Computed values

According to r2SCAN meta-GGA, orthorhombic Sc2Pt4GaGe in Amm2, no. 38 has an elastic stiffness constant C11 of 343 GPa, an elastic stiffness constant C12 of 130 GPa, an elastic stiffness constant C13 of 114 GPa, an elastic stiffness constant C22 of 198 GPa, an elastic stiffness constant C23 of 147 GPa and an elastic stiffness constant C33 of 206 GPa. According to r2SCAN+rVV10, rhombohedral KTl2NdBr6 in R3, no. 146 has an effective mass of electrons of 2.20 m₀. At the r2SCAN meta-GGA level, orthorhombic Sr2MgSnO5 in Cmc21, no. 36 shows a calculated direct band gap of 2.96 eV and a calculated Eg (with SOC) of 2.81 eV. According to r2SCAN+rVV10, monoclinic La6IrPt2Br3 in C2/m, no. 12 has an interband part of Im ε(ω) at a photon energy of 3 eV of 5.9 and an interband part of Im ε(ω) at a photon energy of 5 eV of 8.1. When Sr2Mg(BO3)2 (C2/m) is measured, the optical gap is 7.21 eV (single crystal, UV cut-off edge in transmission). According to HSE06 hybrid DFT, monoclinic Sr2Mg(BO3)2 in C2/m, no. 12 has a calculated electronic band gap of 6.52 eV. According to r2SCAN shifted to the HSE06 gap, Sr5CrN5 in C2/m has a RI at 589 nm (almost normal to the bc plane) of 2.25, a n (E ∥ b, λ = 589 nm) of 2.38 and a refractive index (589 nm, 8° from c) of 2.89. At the r2SCAN+U level, monoclinic Gd3Fe4AmO12 in Pm, no. 6 shows a volume magnetization μ0M of 0.050 T. At the r2SCAN shifted to the HSE06 gap level, tetragonal KCaHF2 in P4/mmm, no. 123 shows a refractive index in the long-wavelength limit of 1.49, a high-frequency dielectric constant ε∞ of 2.22, a real refractive index (589 nm) of 1.50, an optical birefringence (λ → ∞) of 0.007, a refractive-index anisotropy at 589 nm of 0.007 and an Abbe number Vd of 44. At the r2SCAN meta-GGA level, Pd2CuZn8 in P-1 shows a reflectance at a wavelength of 450 nm of 60 %, a reflectance at a wavelength of 550 nm of 65 %, a reflectance at a wavelength of 633 nm of 66 % and a reflectance at a wavelength of 650 nm of 67 %. According to r2SCAN meta-GGA, hexagonal HfZrAl in P63/mmc, no. 194 has a magnitude of e²qQ/h at the Zr site of 12.9 MHz, a highest nuclear quadrupole resonance frequency of zirconium of 3.86 MHz, a Vzz(Al) of 0.72 ×10²¹ V/m², an EFG asymmetry (Al) of 0.00, a magnitude of e²qQ/h at the Al site of 2.55 MHz and a highest nuclear quadrupole resonance frequency of aluminum of 0.764 MHz. At the r2SCAN shifted to the HSE06 gap + spin-orbit coupling level, Bi2S3 in R-3m shows a calculated absorption edge offset above Eg of 0.16 eV, a photon energy at which the direct absorption coefficient reaches 10 μm⁻¹ of 1.68 eV, an α at 589 nm (direct transitions only) of 25 per μm and a η_max of an ideal 0.5 μm thick solar cell (direct transitions only) of 19.1 %. According to r2SCAN+U, Cs2NiF6 in Fm-3m has a mean atomic volume of 19.6 Å³/atom. At the r2SCAN meta-GGA level, LaMg2Ni2 in C2/m shows a magnitude of e²qQ/h at the Mg site of 8.58 MHz, a highest nuclear quadrupole resonance frequency of magnesium of 2.56 MHz, a Vzz(Ni) of 4.16 ×10²¹ V/m², an EFG asymmetry (Ni) of 0.15, a magnitude of e²qQ/h at the Ni site of 16.3 MHz and a highest nuclear quadrupole resonance frequency of nickel of 8.17 MHz. At the r2SCAN+U level, monoclinic Rb3VF6 in C2/m, no. 12 shows a V magnetic moment of 1.55 Bohr magnetons. According to r2SCAN meta-GGA, monoclinic Pt2O2F3 in C2/c, no. 15 has an electronic DOS at the Fermi energy of 0.20 per eV per atom. At the r2SCAN meta-GGA level, triclinic Mn3Al2Si3 in P-1, no. 2 shows an average Bader volume of Mn of 14.0 Å3, an average Bader volume of Al of 6.9 Å3 and an average Bader volume of Si of 15.3 Å3.